First-principles data

vdW-DF-cx gives B1 CdSe a cell volume per atom of 23 A^3/atom. In experiments on CdSe (P63mc), the volume is 28.05 Å³/atom (diffraction).
PET-OMAD-S (machine-learned potential) gives Cd4 O8 Si1 Sn1 (space group F-43m, cubic) a bulk modulus K of 147 GPa.
r2SCAN gives Cs1 K1 Se1 (space group R-3m, rhombohedral) a static εr of 6.
TASK gives Rb1 Sc1 Te2 (space group R-3m, rhombohedral) a hole effective mass mh* harmonically averaged over directions of 0.365 m_e.
HSE06 predicts that Mo3 Nb2 Ti1 (space group Cmm2, orthorhombic) (+3.6% biaxial strain in the (100) plane) has a computed Eg of 0.0 eV.
r2SCAN gives Al4 Ga1 In1 P6 (space group P3m1, trigonal) (-1% biaxial strain in the (0001) plane) an a of 3.880 Å, a cell length c of 19.33 Å, a crystal density of 3.152 g/cc, a mean nearest-neighbor separation of 2.374 Å, a d_min(In–first shell) of 2.469 Å and a maximum first-shell bond length around indium of 2.545 Å.
AM05 gives PbMg3SeTe3 (space group Pmm2) a cell volume per atom of 35 A^3/atom.
r2SCAN gives HfRhCo4 (space group F-43m) a crystal density of 11.22 g/cc, a mean nearest-neighbor separation of 2.517 Å, an a of 6.739 Å and an average distance from the Hf site to its 16 nearest neighbors of 2.824 Å.